According to LDA, cubic YZr3 (No. 221) (remark: doubtful) has a N(EF) of 1.730 states/eV per atom.
According to PET-OMat-S (machine-learned potential), monoclinic SnPbGe2Si16 (No. 6) ((001) in-plane biaxial strain of +3%) has a volume per atom of 23.3 A^3/atom.
At the LDA level, 1T-HfSe2 (P-3m1) shows a volume per atom of 23.6 A^3/atom.
According to HSE06@PBE, monoclinic Cs2Sn4Cl5Br5 (No. 8) (+2.4% strain along [100], no Poisson relaxation) has a computed electronic band gap of 3.87 eV.
According to SevenNet-l3i5 (machine-learned potential), orthorhombic PtSi (No. 62) has a bulk modulus B of 156 GPa.
According to CHGNet 0.3.0 (machine-learned potential), orthorhombic BaCaTi2O6 (No. 44) has a volume per atom of 13.0 A^3/atom.
According to r²SCAN, monoclinic Li3Al5 (No. 10) (remark: doubtful) has an average DOS within approximately ±0.2 eV of the Fermi level of 0.356 states/eV per atom.
At the GW (G₀W₀@PBE) level, columbite TiO2 shows a computed electronic band gap of 4.09 eV. When TiO2 (Pbcn) is measured, the optical gap is 3.18 eV (nanostructure, roughly, taken as an indirect gap, at an unstated temperature, by EELS and diffuse reflectance, on a nanocrystalline powder).
According to PBE, Na2HgO2 (I4/mmm) (+0.8% biaxial strain in the (001) plane) has a static εr of 7.4.
At the LDA (VWN) level, monoclinic AgSbCl4 (No. 12) shows a computed minimum direct band gap of 1.515 eV.
At the PBE level, rhombohedral CrFe3O6 (No. 146) ((0001) in-plane biaxial strain of -2%) shows a magnetic moment of 0.20 μ_B/atom.
At the PBE level, a 2D sheet of YCl3 (in-plane εxx = εyy = -0.75%) (remark: doubtful) shows an average electron effective mass of 2.35 m_0.
According to PBE, BaPbTi2O6 (Imm2) has a lattice parameter a of 5.752 angstrom, a b-axis length of 7.868 angstrom, a lattice parameter c of 5.866 angstrom, a density of 6.709 g/cc, a mean NN distance of 2.017 angstrom and a shortest Ti–neighbor distance in the first coordination shell of 1.836 angstrom.
According to PBEsol, Pb4S2SeTe (C2/m) has a ΔHf of -0.49 eV atom⁻¹.
According to PBE, hexagonal BiPbO2 (No. 194) has a volume per atom of 20.3 A^3/atom.
At the PET-OMat-S (machine-learned potential) level, cubic IrSi (No. 198) shows a bulk modulus B of 237 GPa.
At the PBE+D3(BJ) level, V2S3Te (P3m1) (on the lattice of Mo2S3Te) shows a magnetic moment of 0.27 μ_B/atom.
At the PBEsol level, antifluorite Mg2Pb (+1% strain applied along the [110] axis) shows a density of 5.311 g/cc, a mean NN distance of 2.955 angstrom, a shortest Mg–neighbor distance in the first coordination shell of 2.955 angstrom, a maximum first-shell bond length around magnesium of 2.969 angstrom and a mean lateral strain ε_lat of -0.271 %. Experimentally, unstrained Mg2Pb (antifluorite, Fm-3m) has a density of 5.1 g/cm³.
According to PBEsol, monoclinic ZrHfO4 (No. 4) (fixed ZrTiO4 cell) has an average electron effective mass of 1.53 m_0.
According to EAM (force field), tetragonal TiTaCo6 (No. 123) ((100) in-plane biaxial strain of +4.5%) has a volume per atom of 12.8 A^3/atom.
At the PBEsol level, trigonal Ti2CrCN2 (No. 164) ((11-20) in-plane biaxial strain of -1.5%) shows a magnetic moment of 0.36 μ_B/atom.
At the PBEsol level, Ga4As3P (Cm) (-3% biaxial strain in the (001) plane) shows an orientationally averaged effective hole mass (harmonic average) of 0.160 m_0, a strain energy per atom of 18.89 meV atom⁻¹ and a ⟨σ∥⟩ (tension positive) of -4.663 GPa.
According to PBEsol, M'-type LuTaO4 (+1.5% strain applied along the [010] axis) has an orientationally averaged effective hole mass (harmonic average) of 2.224 m_0, a strain energy per atom of 0.706 meV atom⁻¹ and an applied uniaxial stress (σ > 0 for tension) of 1.502 GPa.
At the r²SCAN level, monoclinic Li3Ni3SiO8 (No. 10) shows a magnetic moment of 0.07 μ_B/atom.
According to GW (G₀W₀@PBE), moissanite-6H (SiC) (initial structure: P63mc, variant 2) has a computed electronic band gap of 2.87 eV. In experiments on it, the band gap is 2.86 eV (6H, 298 K, indirect).
According to PBEsol, trigonal In3NAsSb (No. 156) ((0001) in-plane biaxial strain of -0.8%) has a volume per atom of 25.1 A^3/atom.
At the r²SCAN level, zinc-blende AlSb (pressurized to 3 GPa) shows a lattice parameter a of 6.073 angstrom, a density of 4.411 g/cc, a mean NN distance of 2.630 angstrom, a shortest Sb–neighbor distance in the first coordination shell of 2.630 angstrom, a maximum first-shell bond length around antimony of 2.630 angstrom and a volumetric change of -4.688 %. As measured, AlSb (F-43m) at ambient pressure has a density of 4.18 g/cm³ (solid at its melting point). As measured, AlSb (zincblende, F-43m) at ambient pressure has a = 6.136 Å (298 K).
According to r²SCAN, monoclinic ScTaO4 (No. 14) has a ΔHf of -3.48 eV atom⁻¹.
At the HSE06 level, a 2D sheet of InGaSeTe shows a computed minimum direct band gap of 1.153 eV.
According to vdW-DF, MoB2 (P63/mmc) (remark: doubtful: it includes the strain energy of another functional's geometry) has a ΔHf of -0.38 eV atom⁻¹. In the lab, MoB2 (phase not stated) shows a formation enthalpy of -23 kcal/mol (298 K).
According to PBEsol, rhombohedral AlBN2 (No. 160) ((0001) in-plane biaxial strain of -1%) has a lowest zone-center optical phonon frequency (negative if imaginary) of 300.1 cm-1.
At the PBEsol level, trigonal GaAl2BN4 (No. 156) (pressurized to 3 GPa) shows a volumetric change of -1.332 %.